Computed values

Calculations on monoclinic Zn2WO4 (zinc tungsten oxide) (C2/c) with PBE0 yield a volume of 13.6 Å³ per atom.
Calculations on RuCuGa2 (I4/mmm) with r2SCAN yield a volume of 13.3 Å³ per atom.
With r²SCANh, we obtain for tetragonal Ag16Ga7Al8SbS32 (I-4) a volume of 21.7 Å³ per atom.
Calculations on NiPdSi (P-62m) with PBEsol yield a volume of 12.3 Å³ per atom.
Calculations on cubic Cu6VWSe8 (copper vanadium tungsten selenide) (F-43m) with r²SCAN+rVV10 yield a volume of 21.5 Å³ per atom.
Calculations on hexagonal MnCu4In intermetallic (P6_3mc) with r2SCAN yield a volume of 13.7 Å³ per atom.
Calculations on AgIn2AsS2 (I-4m2) with r2SCAN yield a volume of 25.9 Å³ per atom.
With r2SCAN, we obtain for Sr3InO (Pm-3m) a volume of 28.2 Å³ per atom.
Calculations on monoclinic Ga3AlN4 (gallium aluminum nitride) (Pm) with r2SCAN yield a volume of 11.1 Å³ per atom.
With r2SCAN, we obtain for rhombohedral Al2CO (R-3m) a volume of 9.9 Å³ per atom.
Calculations on orthorhombic Ca2CuO3 (calcium copper oxide) (Immm) with r²SCAN+rVV10 yield a volume of 12.3 Å³ per atom. Measurements on Ca2CuO3 (Immm) find a volume of 12.56 Å³/atom (diffraction).
Calculations on LaSb3Te6 (P21/m) with r²SCAN+rVV10 yield a volume of 34.6 Å³ per atom.
With r²SCAN+rVV10, we obtain for Li5InSe4 (Pmmn) a volume of 21.9 Å³ per atom.
Calculations on CdInCrS4 (Imma) with r2SCAN yield a volume of 21.3 Å³ per atom.
Calculations on tetragonal LaIrAs (lanthanum iridium arsenide) (I4_1md) with PBEsol yield a volume of 21.6 Å³ per atom.
Calculations on Er2AlTe (Cmcm) with r2SCAN yield a volume of 26.2 Å³ per atom.
With r2SCAN, we obtain for trigonal Nd2Cd7 intermetallic (P-3m1) a volume of 23.8 Å³ per atom.
Calculations on HoMgGe (P-62m) with r2SCAN yield a volume of 21.6 Å³ per atom.
Calculations on L12 YPt3 with r2SCAN yield a volume of 17.2 Å³ per atom. Experimentally, it has a volume of 16.93 Å³/atom (diffraction).
With PBEsol, we obtain for orthorhombic CaVO3 (Pnma) a volume of 10.4 Å³ per atom.
With r2SCAN, we obtain for monoclinic NaBaBO3 (C2/m) a volume of 13.5 Å³ per atom. Measurements on it find a volume of 13.52 Å³/atom (296 K, diffraction).
With r2SCAN, we obtain for hexagonal IrZn intermetallic (P-6m2) a volume of 13.8 Å³ per atom.
With HSE06, we obtain for inverse trirutile Mn2TeO6 (P4_2/mnm) a volume of 10.9 Å³ per atom.
Calculations on monoclinic Cd2As2O7 (C2/c) with r2SCAN yield a volume of 13.7 Å³ per atom. In the lab, Cd2As2O7 (C2/m) shows a volume of 13.55 Å³/atom (293 K, diffraction).